Crystal; Symmetry; Method; Remark; Atomic volume [Å^3/atom]; measured
NbPtS2Se2; Cm; r2SCAN+D3(BJ); -; 20.6; -
In3Sn; I4/mmm; MACE-MPA-0 (machine-learned potential); doubtful: it relaxed to a cell whose proportions differ from the given one's by over 8%; 27.3; -
GeO4V; I41md; HSE06 hybrid DFT; -; 9.5; -
CoTa5; P2/m; SevenNet-l3i5 (machine-learned potential); -; 17.1; -
Mo2Cr; P-3m1; r2SCAN meta-GGA; -; 14.3; -
Nb3TaW4; I4mm; DFT (PBEsol); -; 16.5; -
Be2BiP2SbSn2; P1; HSE06 hybrid DFT; -; 23.9; -
Rb2NbI6; Fm-3m; DFT-LDA; -; 36.9; -
Cu2GeSe3TeZn; Cm; PET-MAD-S 1.6 (machine-learned potential); -; 23.1; -
Ge6Nb2W; C222; HSE06 hybrid DFT; -; 15.6; -
Li2Pb2S3; C2/m; PET-MAD-S 1.6 (machine-learned potential); -; 23.3; -
MnAl; Pm-3m; DFT (PBEsol); -; 12.4; -
Co2Ga4Zr3; C2/m; MACE-MPA-0 (machine-learned potential); -; 16.9; -
O3PbSi; Pm-3m; AM05; -; 10.1; O3PbSi (P2/c): volume 14.79 Å³/atom (diffraction)
Ti3Cu2O; P4132; MACE-MPA-0 (machine-learned potential); -; 12.9; -
Ge2IrLa; Cmcm; r2SCAN meta-GGA; -; 20.9; -
Pd2VZn; P4/mmm; DFT (PBEsol); -; 13.7; -
AuPSr2; R3m; PET-OMat-S (machine-learned potential); -; 32.4; -
Mg4ScSe5; I4/mmm; PET-OMat-S (machine-learned potential); -; 20.9; -
Co2MoTi3; P4/mmm; r2SCAN+rVV10; -; 13.7; -
BiCaIO2; I4mm; DFT (PBEsol); -; 20.8; -
As2PY3; Immm; DFT (PBEsol); -; 23.2; -
H6K3Sc; C2/m; DFT (PBEsol); -; 17.6; -
Ca4Ga2GeIr4Si; I4mm; HSE06 hybrid DFT; -; 20.6; -
Al2Au2Cu3; C2/m; r2SCAN meta-GGA; -; 14.1; -
Co5Ta3Ti3W; Imm2; MACE-MPA-0 (machine-learned potential); -; 14.3; -
CoFe3Ni; R3m; EAM (force field); not the ground state; 11.4; -
BaBiLiSSe2; Cmcm; r2SCAN meta-GGA; -; 26.4; -
C2Ge2Nb3Ti; P3m1; r2SCAN meta-GGA; -; 14.1; -
KLiTa2O6; R3; DFT (PBEsol); -; 12.3; -
β-quartz GeO2; -; DFT (PBEsol); -; 16.4; GeO2 (P42/mnm): volume 9.20 Å³/atom (diffraction)
MoWRh4; P-1; SevenNet-0 (machine-learned potential); -; 14.7; -